DFT results

Pb2SnS3 (P-3m1), at 2 GPa | DFT-PBE (remark: without LO-TO splitting) | ω$_{max}$(Γ): 236 cm^-1
karrooite (Ti$_{2}$MgO$_{5}$), at 5 GPa | DFT-PBEsol | a-axis lattice constant: 3.706 Å | b: 9.623 Å | unit-cell edge length c: 9.869 Å | crystal density: 3.775 g/cc | nearest-neighbor distance averaged over all atoms: 1.875 Å | average nearest-neighbor distance at the 6-coordinate Ti site: 1.958 Å [experiment: Ti2MgO5 (Cmcm): a = 3.745, b = 9.749, c = 9.991 Å (powder XRD, on the paper's own axes); Ti2MgO5 (Cmcm) at ambient pressure: density = 3.58 g/cm³]
Ti$_{2}$CaSr$_{2}$O$_{7}$ (#107) | DFT (r2SCAN) | m$_{e}$*: 0.65 m0
InYAg$_{2}$Se$_{4}$ (#82) | DFT (LDA) | average volume per atom: 27.4 Å^3/atom
SnHfS$_{4}$, nanosheet | HSE06@PBE | IP: 7.22 eV
Ge$_{2}$WO$_{5}$ (#12) | DFT-PBE | hole effective mass m$_{h}$* harmonically averaged over directions: 2.803 m0
InCo$_{4}$Fe$_{2}$Si (#166), +1% biaxial strain in the (0001) plane | DFT-PBE | largest on-site spin moment: 2.864 μB | E(ε) − E(0): 1.941 meV atom⁻¹ | half-trace of the in-plane stress tensor (compression negative): 3.079 GPa
Zr$_{2}$PbBaO$_{6}$ (#123) | DFT-PBE | calculated lowest direct bandgap: 3.344 eV
CdTeMoO$_{6}$, nanosheet, -3% uniaxial strain in its plane, at right angles to a shortest lattice vector | DFT (r2SCAN) | E(ε) − E(0): 1.449 meV atom⁻¹ | uniaxial stress as force per unit width (positive for tension): -1.343 N/m
In$_{2}$SbBi (#99), at 6 GPa | PBE+D3(BJ) (remark: doubtful) | mean carrier speed at the Fermi energy: 7.478 10⁵ m/s
Pb$_{2}$HgTeO$_{6}$ (#225) | DFT-PBE | crystal density: 9.276 g/cc | nearest-neighbor distance averaged over all atoms: 2.180 Å | a-axis lattice constant: 8.437 Å | average nearest-neighbor distance at the 6-coordinate Hg site: 2.283 Å
InAl2N3 (Immm), on the lattice of GaAl2N3 | PET-MAD-S 1.6 (machine-learned potential) | lowest zone-centre optic mode frequency (negative when imaginary): 163.2 cm^-1